Simulation summary

Within r2SCAN, CsH4O5Sb (P-1) (remark: without LO-TO splitting) is found to have a highest zone-center phonon frequency of 3696 cm-1.
X2-O5SiY2 (C2/c) was studied in r2SCAN (remark: without LO-TO splitting), where its highest zone-center phonon frequency equals 994 cm-1. Experiment gives it a highest zone-centre phonon of 970.5 cm⁻¹ (infrared generalized ellipsometry).
ClO3RbU (P2_1/m) was studied in r2SCAN (remark: without LO-TO splitting), where its highest zone-center phonon frequency equals 840 cm-1.
Within r2SCAN, Mg2HfO4 (Fd-3m) (remark: without LO-TO splitting) is found to have a highest zone-center phonon frequency of 785 cm-1.